Compound, Space group, Case, Theory, Remark, Result, measured
Pd2Se3, "R-3, rhombohedral", -, MS-PBEl, -, ΔHf -0.2 eV per atom, -
cobalt monogermanide, "P63/mmc, hexagonal", starting from the P63/mmc structure, r2SCAN, -, crystal density 8.177 g/cm³; average nearest-neighbor distance ⟨dNN⟩ 2.380 Å; unit cell dimension a 3.490 Å; c-axis lattice parameter 5.065 Å; minimum Co–neighbor distance d_min 2.380 Å, "CoGe (Ni3Sn4 type, C2/m): density 8.24 g/cm³ (pycnometric)"
HfGe, "Pnma, orthorhombic", lattice fixed to that of HfSi, r2SCAN, -, theoretical bandgap 0.0 eV, "unstrained HfGe (Pnma): band gap 0 eV (metallic, no gap)"
PdAuP2, "P-3m1, trigonal", under 2 GPa pressure, LDA, -, mean density of states in a window of roughly ±0.2 eV centred on EF 0.436 states/eV per atom; average electron speed at the Fermi level 6.138 10⁵ m/s, -
Ba2BiTaO6, Amm2, -, r2SCAN, -, volume 17 Å³/atom, -
CaTiIrAl, "P4222, tetragonal", -, HSE06, -, theoretical bandgap 0.4 eV, -
In4Ga2Se5S, "P3m1, trigonal", -, TASK, -, me* 0.21 m₀, -
Pb2AgCuS2F2, "P-4m2, tetragonal", -, PBEsol, -, ΔHf -1.0 eV per atom, -
germanium monoselenide, "Pm-3m, cubic", -, rSCAN, -, volume 21 Å³/atom, GeSe (Pnma): volume 22.91 Å³/atom (diffraction)
Ni5Al4Ge, P4/mmm, -, PBEsol, -, mean density of states in a window of roughly ±0.2 eV centred on EF 0.399 states/eV per atom, -
Nb2Rh, Fmmm, -, HISS, -, lowest ω_opt(Γ) (< 0 if imaginary) 114.6 cm⁻¹, -
Li2FeBr5, "Cm, monoclinic", -, HSE06, -, net magnetization 0.0 μ_B/atom, -
ScPdNiGa, "P63mc, hexagonal", -, PET-OMat-S (machine-learned potential), -, bulk modulus 117 GPa, -
Cs2InBiI6, "R-3, rhombohedral", -, r2SCAN, -, me* 0.17 m₀, -
CrTe5, Cmmm, -, PBEsol, doubtful, magnetocrystalline anisotropy K per atom (K > 0 for an easy axis) 0.107 meV/atom; uniaxial magnetocrystalline anisotropy constant Ku (positive for easy axis) 0.594 MJ/m³, -
Mg2MoInO6, "R3, rhombohedral", +2% (0001) biaxial strain, HSE06, -, highest spin moment of any atom 0.874 Bohr magnetons; E_strain 8.815 meV/atom; average in-plane stress (tensile positive) 6.624 GPa, -